DFT results

Formula, Space group, System, Functional, Remark, Result, measured
sulvanite (Cu3VS4), -, -, r²SCAN+D3, -, maximum Gamma-point phonon wavenumber with the LO-TO correction 461 1/cm, -
hexagonal V2GeC, P63/mmc, -, "r²SCAN, harmonic", "the same as without the splitting, since it is a metal in r²SCAN", maximum Gamma-point phonon wavenumber with the LO-TO correction 665 1/cm, -
cristobalite-type BPO4, I-4, -, GGA-PBE, -, low-frequency dielectric constant 5.0, -
rock-salt TiN, Fm-3m, -, OFR2, -, volume per atom 9.4 Å3/atom, volume = 9.49 Å³/atom (diffraction)
tetragonal Ca12Al14O33, I-4, -, revPBE+D3, -, volume per atom 14.7 Å3/atom, -
BaV2O6·H2O, P212121, -, vdW-DF2, -, volume per atom 14.6 Å3/atom, -
forsterite (Mg2SiO4), -, -, r²SCAN+D4, -, length of lattice vector a 10.187 Å; b-axis length 5.965 Å; unit-cell parameter c 4.746 Å, "a = 10.201, b = 5.984, c = 4.755 Å (diffraction, on the paper's own axes)"
rock-salt KI, -, -, optB88-vdW, -, TO phonon frequency at Γ 108 1/cm, zone-centre TO phonon = 101 cm⁻¹ (cubic)
tarapacaite (K2CrO4), -, -, RPBE, it relaxed far from the starting structure; the highest polar mode's, TO phonon frequency at Γ 907 1/cm, -
rhombohedral Bi2Te3, R-3m, structure relaxed with r2SCAN+rVV10, evGW0, -, calculated Eg (direct) 0.90 eV, smallest direct gap = 0.18 eV
orthorhombic GdScS3, Pnma, -, HSE06+D3, -, volume per atom 20.5 Å3/atom, volume = 21.24 Å³/atom (diffraction)
Ti5Si3, P63/mcm, -, r²SCANh, -, bulk modulus 155 GPa, "bulk modulus = 140 GPa (single crystal, Hill average of elastic constants measured by resonance)"
monoclinic NaNiO2, -, -, LAK, -, net magnetization 0.25 μB per atom, -
rock-salt PbSe, -, -, "PET-OMat (a learned potential that was trained on PBE), at its own relaxed structure and not DFT's", -, volume per atom 30.0 Å3/atom, "volume = 28.45 Å³/atom (120 K, diffraction)"
KTaO3, Pm-3m, -, SCAN, -, "sound velocity, longitudinal 7.49 km/s; shear sound velocity 4.40 km/s; θD 620 K", Debye temperature = 311 K (single crystal)
C40 NbSi2, P6222, -, B3LYP, -, length of lattice vector a 4.855 Å; unit-cell parameter c 6.615 Å, "a = 4.79, c = 6.59 Å"